When YFe2O (Imma, No. 74) (-0.5% uniaxial strain parallel to [010]) is calculated with PBEsol, the volume is 13.9 Å³ per atom. When Ga3Co4Mg (P4/mmm, No. 123) is calculated with rVV10, the energy of formation is -0.18 eV per atom. When CoNa2F6 (Fm-3m, No. 225) is calculated with PBEsol, the net moment is 0.11 μB per atom. When C14H24Sn2 (C2/m, No. 12) is calculated with r²SCAN+D3(BJ), the calculated band gap is 4.80 eV. We ran PBEsol+D3(BJ) on Cd3PbS4 (Cm, No. 8) (remark: doubtful: it includes the strain energy of another functional's geometry) and found that its energy relative to the Pm order is -4.087 meV/atom. We ran PBEsol on Sb3NbO7 (C2221, No. 20) and found that its volume is 14.0 Å³ per atom. We ran SCAN+rVV10 on Cs2GeClBr3 (Immm, No. 71) (biaxial ε∥ = -3%, (001) plane) and found that its hole mass (harmonic mean over directions) is 0.118 m_e, its energy relative to the unstrained cell is 12.13 meV/atom and its mean in-plane stress, positive in tension is -1.874 GPa. We ran GW (G0W0 from r²SCAN) on ordered ZnTe0.4S0.2Se0.4 (P1, No. 1) (P1 ordering, 50% unlike pairs) and found that its calculated band gap is 2.50 eV. When aluminum diboride (P6/mmm, No. 191) (+3% uniaxial strain parallel to [11-20]) is calculated with optB86b-vdW, the volume is 8.8 Å³ per atom. We ran GW (G0W0 from r²SCAN) on ordered KZr0.5Ti0.5O3 (Cm, No. 8) (uniaxially strained by +1.6% along [100], zero transverse strain) and found that its calculated band gap is 4.33 eV. When C3H3BrO2 (Cmc21) (at 2 GPa) is calculated with PBEsol+D4, the volume is 10.3 Å³ per atom. In experiments on C3H3BrO2 (Cmc21) at ambient pressure, the volume is 12.60 Å³/atom (291 K, diffraction). We ran GAM on Al4CoRh2Ir (R-3m, No. 166) and found that its density of states within about 0.2 eV of the Fermi level is 0.413 states/eV per atom. When Ga7As6Sb (R3m, No. 160) (biaxial ε∥ = +2%, (0001) plane) is calculated with BEEF-vdW, the energy relative to the unstrained cell is 7.240 meV/atom and the mean in-plane stress, positive in tension is 2.331 GPa. We ran rSCAN on AlTlPo2 (I4/mcm, No. 140) (biaxial ε∥ = +1.5%, (001) plane) and found that its volume is 34.9 Å³ per atom. When C12H4I4O2S4 (P-1) (at 4.5 GPa) is calculated with rVV10, the volume is 14.3 Å³ per atom. In experiments on C12H4I4O2S4 (P-1) at ambient pressure, the volume is 17.76 Å³/atom (300 K, diffraction). When PbNi2Y (P63/mmc, No. 194) is calculated with r2SCAN, the energy of formation is -0.33 eV per atom.